DFT results

We ran HSE06 on TaRuRhGa in F4̄3m and found that its electronic density of states near the Fermi level (within about 0.2 eV) is 0.733 states/eV per atom, its avg. Fermi velocity vF is 2.990 10⁵ m/s, its C11 is 94.00 GPa, its C12 is 332.5 GPa and its C44 is 109.1 GPa.
We ran PET-OMAD-S (machine-learned potential) on LaTiP₂ in R3̄m and found that its C44 is 82.77 GPa, its VRH Poisson's ratio is 0.258, its speed of sound (longitudinal, polycrystalline) is 5.761 km s⁻¹, its isotropic aggregate VS is 3.292 km s⁻¹ and its θD from the mean sound velocity is 402.3 K.
We ran PET-OMat-S (machine-learned potential) on β-PbO₂ in P4₂/mnm (remark: without LO-TO splitting) and found that its top zone-centre optical mode is 571 cm-1. Experiment gives it a highest zone-centre phonon of 653 cm⁻¹ (Raman).
When TaNb₂C₂ in P4/mbm is calculated with r²SCAN, the volume per atom is 12 Å³ per atom.